Simulation summary

Within DFT-LDA, SnGe2 (C2/m) is found to have a cell volume per atom of 25.3 Å³ per atom.

Ta2ZrHfGe2 (I4mm, #107) (uniaxially strained by +1% along [110]) was studied in r2SCAN meta-GGA, where its cell volume per atom equals 18.6 Å³ per atom.

NiCaBa (P2_1/m, #11) was studied in DFT-LDA, where its cell volume per atom equals 31.0 Å³ per atom.

Within rVV10, Re3S5Se (P3m1) is found to have a cell volume per atom of 18.9 Å³ per atom.

Pd3Ca2Ge (R-3m, #166) was studied in SCAN+rVV10, where its cell volume per atom equals 18.3 Å³ per atom.

Within r2SCAN meta-GGA, V3CoIr2 (C2/m) is found to have a cell volume per atom of 13.0 Å³ per atom.

BiScS3 (R3c, #161) (uniaxially strained by +0.8% along [1-100]) was studied in GGA-PBEsol, where its cell volume per atom equals 23.3 Å³ per atom.

PtCl3I (C2/m) (+2.4% biaxial strain in the (001) plane) was studied in r2SCAN+D3(BJ), where its cell volume per atom equals 25.3 Å³ per atom.

Within HSE06 hybrid DFT, In2Ga3As3Bi2 (R3m, #160) is found to have a cell volume per atom of 28.7 Å³ per atom.

SrSiSO6 (P312, #149) was studied in SevenNet-l3i5+D3(BJ) (machine-learned potential), where its cell volume per atom equals 11.1 Å³ per atom.

Na2FrAsS4 (I-42m, #121) was studied in PET-MAD-S 1.6 (machine-learned potential), where its cell volume per atom equals 29.5 Å³ per atom.

Within HSE06 hybrid DFT, Rh4Zr4Zn3Mg (I4mm, #107) (uniaxially strained by -1.6% along [001]) is found to have a cell volume per atom of 16.6 Å³ per atom.

Within r2SCAN meta-GGA, Ni5Mn (P-6m2, #187) is found to have a cell volume per atom of 11.1 Å³ per atom.

Within PET-OMAD-S (machine-learned potential), Al4PtIr2 (R-3m, #166) is found to have a cell volume per atom of 14.9 Å³ per atom.

Within PET-OMat-S (machine-learned potential), Lu2CuAu (Fm-3m) is found to have a cell volume per atom of 20.7 Å³ per atom.

C7Ge4Si (P3m1, #156) was studied in GGA-PBEsol, where its cell volume per atom equals 11.0 Å³ per atom.

In2S2Te (Immm, #71) was studied in PET-OMat-S (machine-learned potential), where its cell volume per atom equals 28.3 Å³ per atom.

Within GGA-PBEsol, Al2GaIn2As5 (Imm2, #44) is found to have a cell volume per atom of 24.8 Å³ per atom.

Within GGA-PBEsol, LiK3Cs2F6 (C2, #5) is found to have a cell volume per atom of 20.3 Å³ per atom.

Within GGA-PBEsol, MgCa2Te3 (Cc, #9) is found to have a cell volume per atom of 39.5 Å³ per atom.

Within PET-OMAD-S (machine-learned potential), IrNb (P2_1/m, #11) is found to have a cell volume per atom of 15.7 Å³ per atom. In the lab, IrNb (P4/mmm) shows a volume of 15.67 Å³/atom (diffraction).

OsVLiSi (F-43m, #216) was studied in PET-MAD-S 1.6 (machine-learned potential), where its cell volume per atom equals 12.5 Å³ per atom.

AgAlS2 (silver aluminum sulfide) (R-3m, #166) was studied in HSE06 hybrid DFT, where its cell volume per atom equals 19.8 Å³ per atom. In the lab, AgAlS2 (P3m1) shows a volume of 18.14 Å³/atom (diffraction).

SrTiO3 (strontium titanate) (P2_1/m, #11) was studied in PET-MAD-S 1.6+D3(BJ) (machine-learned potential), where its cell volume per atom equals 16.2 Å³ per atom. When SrTiO3 (Pm-3m) is measured, the volume is 11.91 Å³/atom (diffraction).